DFT results

KTaTe4Tl2 (I-42m, tetragonal)
functional: r2SCAN+rVV10
volume per atom: 36.2 Å^3/atom

N2TaTl (R-3m, rhombohedral)
functional: HSE06+D3
volume per atom: 13.9 Å^3/atom

NiPtAl3 (P3m1)
functional: DFT (r2SCAN)
volume per atom: 14.8 Å^3/atom

Y2CI (P63/mmc)
functional: r2SCAN+rVV10
volume per atom: 22.4 Å^3/atom

Ba2CaH2Pb (Cmcm, orthorhombic)
functional: DFT-PBE
volume per atom: 30.0 Å^3/atom

LiAlSi2O6 (C222)
functional: r2SCAN+D4
volume per atom: 12.9 Å^3/atom
experiment: LiAlSi2O6 (C2/c): volume = 9.74 Å³/atom (diffraction)

F6LiSnTl (P312, trigonal)
functional: r2SCAN+rVV10
volume per atom: 16.3 Å^3/atom

F8NiV (P-1, triclinic)
functional: r2SCAN+U
volume per atom: 13.1 Å^3/atom